{"compound": "LaNiAl", "space_group": "C2/m", "system": "+2.25% shear strain between [010] and [100]", "method": "GGA-PBEsol", "near-Fermi-level density of states (DOS, window half-width ≈ 0.2 eV) [states/eV per atom]": 0.494, "energy difference ΔE with respect to the unstrained lattice [meV atom⁻¹]": 1.762, "shear stress component [GPa]": 1.245}
{"compound": "Te2Se", "space_group": "P63mc", "system": "+1.5% uniaxial strain along [0001]", "method": "r2SCAN+rVV10", "average volume per atom [A^3/atom]": 30.8}
{"compound": "C6F8O4", "space_group": "P-1", "method": "r2SCAN+D3(BJ)", "remark": "doubtful", "electron effective mass [m_e]": 5.34}
{"compound": "MgBeSi2As4", "space_group": "I-4", "system": "-3% biaxial strain in the (001) plane", "method": "MACE-MPA-0 (machine-learned potential)", "energy difference ΔE with respect to the unstrained lattice [meV atom⁻¹]": 10.84, "mean biaxial stress (tension positive) [GPa]": -2.644}
{"compound": "BAl3P2As2", "space_group": "Cmm2", "method": "MS1", "electron effective mass [m_e]": 0.25}
{"compound": "RuNi3Cu4", "space_group": "Cmm2", "method": "r²SCAN", "near-Fermi-level density of states (DOS, window half-width ≈ 0.2 eV) [states/eV per atom]": 0.923, "near-EF spin polarization [%]": -49.05, "largest local magnetic moment (spin contribution) [μB]": 1.048}
{"compound": "C6H11Cl3O2", "space_group": "P21/c", "system": "at 1 GPa", "method": "optPBE-vdW", "average volume per atom [A^3/atom]": 9.7, "expt.": "C6H11Cl3O2 (P21/c) at ambient pressure: volume 10.42 Å³/atom (223 K, diffraction)"}
{"compound": "SrFeAl2", "space_group": "Cmcm", "method": "MACE-MPA-0 (machine-learned potential)", "remark": "not the ground state", "K0 [GPa]": 50}
{"compound": "YCdAsO", "space_group": "P4/nmm", "system": "on the lattice of YZnAsO", "method": "GGA-PBEsol", "elastic-constant Debye temperature TD [K]": 359.9}
{"compound": "YRu2Hg3", "space_group": "P6/mmm", "system": "on the lattice of YRu2Zn3", "method": "GGA-PBEsol", "theoretical electronic band gap [eV]": 0.00}
{"compound": "cupric selenide", "space_group": "C2/m", "method": "OFR2", "near-Fermi-level density of states (DOS, window half-width ≈ 0.2 eV) [states/eV per atom]": 0.377, "average Fermi velocity [10⁵ m/s]": 5.338}
{"compound": "CaNb2S6", "space_group": "C2/m", "method": "HSE", "theoretical electronic band gap [eV]": 1.73}
{"compound": "β-Sn", "space_group": "I41/amd", "method": "GGA-PBEsol", "near-Fermi-level density of states (DOS, window half-width ≈ 0.2 eV) [states/eV per atom]": 0.467, "average Fermi velocity [10⁵ m/s]": 12.85}
{"compound": "MgHgCd2Te4", "space_group": "R3m", "system": "on the lattice of MgHgZn2Te4", "method": "HSE", "electron effective mass [m_e]": 0.10}
{"compound": "NiPtCu3", "space_group": "Imm2", "method": "SevenNet-l3i5 (machine-learned potential)", "remark": "without LO-TO splitting", "ω_max(Γ) [cm⁻¹]": 231}
{"compound": "Ge9Sn", "space_group": "I-4", "system": "+0.8% biaxial strain in the (001) plane", "method": "GFN1-xTB (tight binding)", "near-Fermi-level density of states (DOS, window half-width ≈ 0.2 eV) [states/eV per atom]": 0.017, "energy difference ΔE with respect to the unstrained lattice [meV atom⁻¹]": 0.997, "mean biaxial stress (tension positive) [GPa]": 0.799}
{"compound": "Sr2HfZrP4", "space_group": "Cmmm", "system": "P2/m order with 62% unlike pairs", "method": "GAM", "remark": "doubtful: it includes the strain energy of another functional's geometry", "relative energy taking the P2/m atomic ordering with 46% unlike-species pairs as zero [meV atom⁻¹]": 349.1}
{"compound": "WAu3", "space_group": "Pmmn", "system": "-0.75% uniaxial strain along [010]", "method": "HSE", "theoretical electronic band gap [eV]": 0.00}
{"compound": "Mn6Si3Ge", "space_group": "R3m", "system": "at 3 GPa", "method": "r²SCAN", "near-Fermi-level density of states (DOS, window half-width ≈ 0.2 eV) [states/eV per atom]": 0.575, "near-EF spin polarization [%]": 10.29, "largest local magnetic moment (spin contribution) [μB]": 1.871}
{"compound": "HfZr3Si2Ge2", "space_group": "Pm", "method": "GGA-PBEsol", "average volume per atom [A^3/atom]": 17.7}
{"compound": "ZrSn2S4Se2", "space_group": "Cm", "system": "+0.8% uniaxial strain along [010]", "method": "HSE06+D3", "electron effective mass [m_e]": 0.68}
{"compound": "KAuSe2", "space_group": "P4/mbm", "method": "MS1", "average volume per atom [A^3/atom]": 28.9, "expt.": "volume 27.16 Å³/atom (diffraction)"}
{"compound": "BaPdS2", "space_group": "Cmcm", "system": "-3% biaxial strain in the (001) plane", "method": "GGA-PBEsol", "remark": "doubtful", "orientationally averaged effective hole mass (harmonic average) [m_e]": 1.091}
{"compound": "ScPd3", "space_group": "Pm-3m", "system": "on the lattice of CmPd3", "method": "rVV10", "near-Fermi-level density of states (DOS, window half-width ≈ 0.4 eV) [states/eV per atom]": 0.768}
{"compound": "InAlSe3", "space_group": "Cmc21", "method": "PET-OMAD-S+D3(BJ) (machine-learned potential)", "softest optical mode frequency at q = 0 (negative if unstable) [cm⁻¹]": 35.05}
{"compound": "LaAu2Li2", "space_group": "I4/mmm", "system": "+0.8% biaxial strain in the (001) plane", "method": "TM", "average volume per atom [A^3/atom]": 20.7}
{"compound": "Ba2Mg4Si3GeO14", "space_group": "Pm", "method": "GGA-PBEsol", "enthalpy of formation [eV per atom]": -2.81}
{"compound": "α-trilithium nitride", "system": "-2.4% biaxial strain in the (0001) plane", "method": "TASK", "theoretical smallest direct gap [eV]": 2.087}
{"compound": "Li2Ti7Nb6O30", "space_group": "P3", "system": "-3% uniaxial strain along [1-100]", "method": "GGA-PBEsol", "remark": "doubtful: the cell isn't fully relaxed", "electron effective mass [m_e]": 2.47}
{"compound": "Zr3AlO", "space_group": "Cmcm", "system": "+1% biaxial strain in the (001) plane", "method": "GGA-PBEsol", "average volume per atom [A^3/atom]": 17.0}
{"compound": "FeRh2Ag", "space_group": "P4/mmm", "method": "PBEsol+DMFT", "remark": "not the ground state", "largest long-lived d-shell local moment in the paramagnetic state [μB]": 1.898, "largest instantaneous d-electron local moment [μB]": 2.461}
{"compound": "In3P2As", "space_group": "I4/mmm", "method": "GGA-PBEsol", "near-Fermi-level density of states (DOS, window half-width ≈ 0.2 eV) [states/eV per atom]": 0.512}